Simulation summary

[HSE03] alpha-quartz SiO2, (11-20)-plane biaxial strain: +1.5%, cell clamped out of plane: calculated minimum direct energy gap = 7.641 eV [measured: unstrained SiO2 (P42/mnm): optical gap 8.75 eV (single crystal, 290 K, optical absorption threshold)]
[PBE0@PBE] Ge2SnSiO8 (space group No. 71), (010)-plane biaxial strain: -0.8%: calculated minimum direct energy gap = 4.746 eV
[GGA-PBE] Na2TaNbO6 (space group No. 146): calculated minimum direct energy gap = 2.797 eV
[HSE06@PBE] MgZn2O3 (space group No. 44), [001] axis strained uniaxially by -2.4%: calculated minimum direct energy gap = 3.300 eV [measured: MgZn2O3 (alloy, P63mc): band gap 3.99 eV (film, optical transmission)]